Calculated properties

With GW (G0W0 from PBE), we obtain for wurtzite boron nitride (+1.6% (11-20) biaxial strain) a computed smallest direct gap of 10.03 eV. Experimentally, BN (hexagonal (h-BN), P63/mmc) has a smallest direct gap of 6.45 eV (film, doped, 300 K, photocurrent excitation spectroscopy).
Calculations on YInN2 (P21/m) (-1.5% biaxial strain in the (010) plane) with PBE yield a computed smallest direct gap of 0.853 eV.